Computed values

| Crystal | Symmetry | Case | Method | Remark | ω_max(Γ) [cm^-1] | expt. |
|---|---|---|---|---|---|---|
| Zn2PBr | I-42d | - | DFT (PBEsol) | without LO-TO splitting | 409 | - |
| cobalt monosilicide (CoSi) | No. 71 | - | MACE-MPA-0 (machine-learned potential) | without LO-TO splitting | 420 | CoSi (P213): highest zone-centre phonon 420 cm⁻¹ (single crystal, infrared reflectivity) |
| Al3NPAs | No. 44 | under uniaxial strain of -0.5% in the [010] direction | DFT (PBEsol) | without LO-TO splitting | 510 | - |
| Pb2SnSTe2 | No. 156 | (0001) in-plane biaxial strain of +1.6% | PET-OMat-S (machine-learned potential) | without LO-TO splitting | 165 | - |
| Li4OCl2 | No. 139 | - | SevenNet-0 (machine-learned potential) | without LO-TO splitting | 575 | - |
| dicobalt silicide (Co2Si) | No. 225 | (001) in-plane biaxial strain of +1% | PET-OMat-S (machine-learned potential) | without LO-TO splitting | 411 | - |
| stannite CZGeSe | - | (001) in-plane biaxial strain of +1% | DFT (r2SCAN) | without LO-TO splitting | 261 | - |
| NbNiCu2 | P4mm | - | HISS | without LO-TO splitting | 263 | - |
| Zr8MgAl | P4/m | - | DFT (r2SCAN) | without LO-TO splitting | 273 | - |
| yttrium digermanate (Y2Ge2O7) | No. 12 | (001) in-plane biaxial strain of +2% | CHGNet 0.3.0+D3(BJ) (machine-learned potential) | without LO-TO splitting | 852 | - |
| AlB2-type ZrB2 | P6/mmm | -2.4% uniaxial strain along [1-100] | hybrid DFT (HSE06) | without LO-TO splitting | 877 | - |
| alpha-As2Te3 | C2/m | -3% uniaxial strain along [001] | rVV10 | without LO-TO splitting | 181 | unstrained As2Te3 (alpha, monoclinic, C2/m): highest zone-centre phonon 200 cm⁻¹ (powder, 300 K, Raman spectroscopy) |
| Zn5S2SeTe2 | No. 119 | - | DFT (r2SCAN) | without LO-TO splitting | 298 | - |
| Mg5CdPt4Au2 | No. 139 | under 5 GPa pressure | MACE-MPA-0 (machine-learned potential) | without LO-TO splitting | 311 | - |
| Ca2AuP | No. 225 | - | DFT (LDA) | without LO-TO splitting | 207 | - |
| TiCo2Al2 | I4/mmm | - | EAM (force field) | without LO-TO splitting | 297 | - |
| SnWMoS6 | No. 8 | under uniaxial strain of +2% in the [010] direction | rVV10 | without LO-TO splitting | 392 | - |
| AuGaSTe | No. 24 | cell parameters taken from AgGaSTe | PET-OMAD-S (machine-learned potential) | without LO-TO splitting | 296 | - |
| Co2PdSn4 | No. 166 | ε_biax = +2.25% in the (0001) plane, all other strains zero | DFT (PBEsol) | without LO-TO splitting | 194 | - |
| Sn5SeTe4 | R-3m | - | SevenNet-0 (machine-learned potential) | without LO-TO splitting | 147 | - |
| La2PtPdP2 | P-6m2 | -2% biaxial strain in the (0001) plane | hybrid DFT (HSE06) | without LO-TO splitting | 310 | - |
| CuYIn | No. 194 | - | hybrid DFT (HSE06) | without LO-TO splitting | 185 | - |
| RbLuIn2I6 | No. 146 | - | MACE-MPA-0 (machine-learned potential) | without LO-TO splitting | 109 | - |
| NaScBi2O6 | No. 146 | ε_biax = +3% in the (0001) plane, all other strains zero | r²SCAN+D3(BJ) | without LO-TO splitting | 531 | - |